Simulation summary

Compound & Space group & System & Theory & Remark & Result & lab value \\
\hline
Cu4GaP10 & R3m & neutral Cu interstitial, 30-atom cell & LDA & - & density of states N(E) averaged over approximately E_F ± 0.4 eV 0.236 states/eV per atom & - \\
Hf4TiN5 & I4/m & - & GGA-PBEsol & - & formation energy per atom -1.87 eV per atom & - \\
ScHfPd6 & P63/mmc & neutral hafnium monovacancy (V_Hf), supercell of 32 atoms & HSE & - & density of states N(E) averaged over approximately E_F ± 0.4 eV 0.323 states/eV per atom & - \\
Au5Ag2 & C2/c & - & MACE-MPA-0 (machine-learned potential) & - & average volume per atom 18.0 Å3/atom & - \\
ordered Hf0.5Zr0.5Cu3(11-20) slab & R-3 & slab thickness = 7.4 Å & r²SCAN & - & work function 4.73 eV & - \\
Bi2InSe4I & C2/m & neutral Se-on-Bi antisite, 24-atom cell, from the pure elements & HSE & doubtful: it includes the strain energy of another functional's geometry & defect formation energy 2.45 eV & - \\
K4H4Se2Mo5O23 & C2 & N substituting for O (site 1 of 24), 1 in 46 & r²SCAN & - & net spin magnetic moment per cell 1.001 Bohr magnetons; maximum atom-resolved spin moment 0.648 Bohr magnetons & - \\
NaCl-type indium monotelluride & - & platinum substitutional on indium (Pt_In), 1 out of 16 & r²SCAN & - & cell length a 6.184 Å; mean distance between the dopant and its 6 nearest neighbours 2.850 Å; per-atom volume change ΔV/V_0 -2.083 % & - \\
Ba2SiO2S2(010) slab & P21/m & slab thickness = 12.1 Å & MS-PBEl & - & calculated minimum direct band gap 3.880 eV & - \\
ordered Mg0.2Hg0.8S0.2Te0.8(100) slab & I-4m2 & slab thickness = 4.5 Å & N12-SX & - & valence band maximum below the vacuum level 5.40 eV & - \\
TaWSSe3 & P-6m2 & Nb substituting for Ta, 1 in 6 & r2SCAN+rVV10 & - & cell length a 3.345 Å; unit cell dimension c 25.72 Å; mean distance between the dopant and its 6 nearest neighbours 2.530 Å; per-atom volume change ΔV/V_0 0.015 % & - \\
Ca2AuCuP2 & P-6m2 & neutral antisite gold on the calcium sublattice (Au_Ca), supercell of 24 atoms & rev-vdW-DF2 & doubtful: the average over energy may be far from the value at the Fermi level itself, and can even change the other way & density of states N(E) averaged over approximately E_F ± 0.4 eV 0.127 states/eV per atom & - \\
scheelite gadolinium niobate(001) slab & - & slab thickness = 5.5 Å & GGA-PBEsol & - & calculated energy gap 3.07 eV & GdNbO4 (C2/c): optical gap = 4.93 eV (from a fit that allows for excitons, at an unstated temperature, by diffuse reflectance, on a powder) \\
CuSe2Cl & P21/c & sheet, 3-layer slab & rVV10 & - & directionally averaged hole effective mass (harmonic mean) 0.931 m0 & - \\
NaSmTe2(11-20) slab & R-3m & slab thickness = 9.0 Å & GGA-PBEsol & - & density of states N(E) averaged over approximately E_F ± 0.2 eV 2.469 states/eV per atom; spin polarization near the Fermi level 90.65 %; maximum atom-resolved spin moment 5.506 Bohr magnetons & - \\
Sc3Zr & C2/m & lutetium substitutional on scandium (Lu_Sc) (site 1 of 3), 1 out of 24 & r2SCAN+SOC & - & density of states N(E) averaged over approximately E_F ± 0.4 eV 1.492 states/eV per atom & - \\
Ga4As3Bi & P-43m & - & HSE & - & average volume per atom 24.8 Å3/atom & - \\
MnNi2Zn(110) slab & Fm-3m & slab thickness = 8.0 Å & r²SCAN & - & density of states N(E) averaged over approximately E_F ± 0.2 eV 0.561 states/eV per atom; maximum atom-resolved spin moment 4.038 Bohr magnetons & - \\
Ir2NiCu2Al5 & Amm2 & Si substituting for Al (next to 6 Al, 6 Cu and 2 Ni), 1 in 20 & PBEsol+DMFT & - & maximum PM-phase persistent d-shell moment 0.039 Bohr magnetons; instantaneous d-shell moment (maximum over sites) 0.926 Bohr magnetons & - \\
Pd3Au3Cu2(100) slab & Immm & slab thickness = 5.9 Å & HSE12 & - & calculated energy gap 0.00 eV & - \\
BaCu2Al(10-10) slab & R-3m & slab thickness = 7.4 Å & GGA-PBEsol & - & surface energy per unit area 1.12 J m-2 & - \\
CaZn2GaSi & I-4m2 & gold substitutional on gallium (Au_Ga), 1 out of 5 & GGA-PBEsol & - & energy of substitution -0.30 eV & - \\
MnBiO4(010) slab & Cmmm & slab thickness = 6.7 Å & r2SCAN+rVV10 & - & density of states N(E) averaged over approximately E_F ± 0.2 eV 0.265 states/eV per atom; spin polarization near the Fermi level 26.28 %; maximum atom-resolved spin moment 2.777 Bohr magnetons & - \\
TiAlN2 & I-42d & gallium substitutional on aluminum (Ga_Al), 1 out of 8 & LDA & - & density of states N(E) averaged over approximately E_F ± 0.4 eV 0.530 states/eV per atom & - \\
La8AuZn2 & C2/m & - & GGA-PBEsol & - & bulk modulus 40 GPa & - \\
La4Cu2O & I4/mmm & (100) surface, 7.4 Å film & HSE & - & work function 2.59 eV & - \\
TaMoSi(10-10) slab & P-62m & slab thickness = 17.9 Å & GGA-PBEsol & - & density of states N(E) averaged over approximately E_F ± 0.2 eV 0.477 states/eV per atom & - \\
K2SCl6 & C2/m & (110) surface, 11.1 Å film & PBEsol+D3 & - & electron affinity 4.25 eV & - \\
Ba2GaSn6(110) slab & Fm-3m & slab thickness = 7.2 Å & optB88-vdW & - & work function 3.48 eV & - \\
Ag2TeS2Se & Cmc21 & (010) surface, 12.6 Å film & HISS & - & calculated minimum direct band gap 2.560 eV & - \\
Ge3AsP2 & C2/m & sheet, 2-layer slab & rVV10 & doubtful & effective mass of electrons 0.32 m0 & - \\
SrAuIn2Ge & I4mm & sodium substitutional on strontium (Na_Sr), 1 out of 5 & r²SCAN & - & density of states N(E) averaged over approximately E_F ± 0.4 eV 0.252 states/eV per atom & - \\